How well do first-principles methods describe LiCdBO3 (P-6)?

Density: calculated: r2SCAN+rVV10 4.62 g/cm³; GGA-PBE 4.39 g/cm³; r2SCANh 4.59 g/cm³; r²SCAN 4.56 g/cm³; HSE 4.53 g/cm³ | lab: 4.5 g/cm³ (hexagonal, single crystal)
Lattice constant a: calculated: r²SCAN 8.312 Å | lab: 8.324 Å (diffraction); 8.309 Å (diffraction)
Volume: calculated: GGA-PBE 11.24 Å³/atom; r2SCANh 10.75 Å³/atom; r²SCAN 10.82 Å³/atom; r2SCAN+rVV10 10.68 Å³/atom; HSE 10.89 Å³/atom | lab: 10.83 Å³/atom (diffraction); 10.88 Å³/atom (diffraction)